DFT results

With DFT (r2SCAN), we obtain for the (110) surface of AuCu3-type YSn3 (Pm-3m) a surface energy of 0.5 J/m2.

With DFT (r2SCAN), we obtain for Hf4NbN5 (R-3m, No. 166) a density of 12.73 g/cm³, a cohesive energy of 7.30 eV/atom and a states at Fermi level of 0.288 per eV per atom.

Calculations on Ti2WGa (P4/mmm, No. 123) with DFT (r2SCAN) yield a shear modulus of 78 GPa and a Young's modulus of 200 GPa.

With DFT (r2SCAN), we obtain for Nb6FeAl (Pm-3) an energy of formation of -0.1 eV/atom.

With DFT (r2SCAN), we obtain for an ordered Mg2Zr0.5Ti2.5O8(110) slab (P1, No. 1) a surface energy of 1.3 J/m2.

When Ga2O3 (β, C2/m) is measured, the bulk modulus is 185 GPa (Voigt average from measured single-crystal stiffnesses). Calculations on Ga2O3 (gallium oxide) (Cc, No. 9) with r2SCAN+rVV10 yield a bulk modulus of 53 GPa.

With hybrid DFT (HSE06), we obtain for Rb2Cu2ZrTe4 (C222, No. 21) a computed least direct gap of 2.08 eV and a computed band gap with spin-orbit coupling of 1.81 eV.

With hybrid DFT (HSE06), we obtain for ordered GeTe0.5Se0.5 (R-3m, No. 166) a computed band gap of 0.5 eV.

Calculations on SnSb4Se8 (F-43m, No. 216) with r2SCAN+rVV10 yield an energy of the cheapest swap of two unlike atoms of 0.53 eV.

With DFT (r2SCAN), we obtain for ordered Ga0.5Al0.5PO4 (P3_221, No. 154) a volume of 13 Å³/atom.

Calculations on Fe_Cu in Cu2ZnSiTeSe3 (Cm, No. 8) with r2SCAN, against HSE06's band edges yield a defect's donor level, below the conduction-band bottom of 0.53 eV and a defect's deepest level, from the nearer band edge of 0.53 eV.

Experiment gives SnS2 (P-3m1) an electronic permittivity of 5.7 (along c). Calculations on SnS2 (tin disulfide) (Fd-3m, No. 227) with DFT (r2SCAN) yield an electronic permittivity by r2SCAN of 6.36.